Simulation summary

BaIr2Ga2 in I4/mmm by DFT-PBE => volume 20.9 Å³ per atom
KRaBaPt in P3m1, #156 by DFT-PBEsol => volume 50.6 Å³ per atom
PbZrW2S6 in P63/m by DFT-r2SCAN => volume 21.8 Å³ per atom
LiPt3B in P-62m, #189 by DFT-r2SCAN => volume 13.1 Å³ per atom [experimental value: volume 13.63 Å³/atom (diffraction)]
Co3BeGa2 in P-3m1, #164 by DFT-PBE => volume 11.0 Å³ per atom
Ba2DyCu4O8 in Cmmm by DFT-r2SCAN => volume 13.4 Å³ per atom
BiSBr in Pnma, #62 by r2SCAN+rVV10 => volume 29.1 Å³ per atom [experimental value: volume 26.00 Å³/atom (diffraction)]
Zr3Nb2Si3 in P63/mcm by DFT-r2SCAN => volume 17.9 Å³ per atom
ScHfCo2 in Fm-3m, #225 by DFT-r2SCAN => volume 15.6 Å³ per atom
LiAuF6 in R-3, #148 by DFT-r2SCAN => volume 12.1 Å³ per atom
Na8SnO6 in R-3 by r2SCAN+rVV10 => volume 12.5 Å³ per atom
PbCu2O2 in C2/c, #15 by DFT-r2SCAN => volume 15.0 Å³ per atom [experimental value: volume 15.08 Å³/atom (diffraction)]